Computed values

| Compound | Symmetry | System | Functional | Remark | Result | measured |
|---|---|---|---|---|---|---|
| scheelite-type CaMoO4 | I41/a | Ir substituting for Ca, 1 in 8 | GGA-PBEsol | - | net spin magnetization integrated over the cell 3 μB; largest on-site spin moment 1.939 μB | - |
| BiCuCa | P6₃mc | (101̄0) surface plane, 8.0 Å thick layer | GGA-PBEsol | - | vacuum work function 4.04 eV | - |
| In₂Ag₂MgSr | P3̄m1 | - | r²SCAN | - | formation energy per atom -0.32 eV/atom | - |
| ZrTaCSn | P-3m1 | B substituting for C (next to 6 Zr), 1 in 8 | GGA-PBEsol | - | DOS near EF (about ±0.4 eV) 0.398 states/eV per atom | - |
| TiZr₂Mg | P4/mmm | - | MACE-MPA-0 (machine-learned potential) | - | formation energy per atom -0.01 eV/atom | - |
| In5AlN3As3 | Cm | - | r2SCAN+SOC | - | DOS near EF (about ±0.4 eV) 0.049 states/eV per atom | - |
| CdRb₂FCl₃ | Immm | (010) surface plane, 12.9 Å thick layer | r2SCAN+D3(BJ)-ATM | - | calculated band-gap energy 4.01 eV | - |
| Ag₃AuLa₃ | Imm2 | (100) surface plane, 9.3 Å thick layer | GGA-PBEsol | - | specific surface energy 0.96 J/m² | - |
| Ni₅Pd₇ | - | (100)-oriented film, t ≈ 11 Å, outermost Ni atoms replaced with Au | HSE | doubtful: the cells may be in different spin or electronic states, so their differences needn't come from the stated change | magnetic moment per atom 0.56 μB/atom | - |
| scandium vanadate | P2/c | (010) surface plane, 15.6 Å thick layer | HISS | - | ionization energy 9.36 eV | - |
| Al₂InPSb₂ | Cm | - | r²SCAN | - | volume 28.1 Å^3/atom | - |
| Si₂CGe | Cm | - | GFN1-xTB (tight binding) | - | DOS near EF (about ±0.4 eV) 0.121 states/eV per atom | - |
| sodium orthotitanate | P1̄ | V(Na)[0] (site 2 of 4), vs. pure elements, 36 atoms/cell | WC | doubtful: it includes the strain energy of another functional's geometry | E_form 3.98 eV | - |
| GaPdCoTi | I4̄m2 | Ge(Ga), 1 out of 8 | GGA-PBEsol | - | ΔE_sub 0.27 eV | - |
| MoVTi₆C₄ | R3m | v(Ti)[0] (site 1 of 2), vs. pure elements, 24 atoms/cell | r2SCAN+SOC | doubtful: it includes the strain energy of another functional's geometry | E_form 4.19 eV | - |
| bismuthinite (bismuth sulfide) | - | - | rev-vdW-DF2 | - | electron effective mass m* 0.51 m_0 | electron mass = 0.76 m_e (polycrystal, 3.4e+19 carriers per cm³, 295 K) |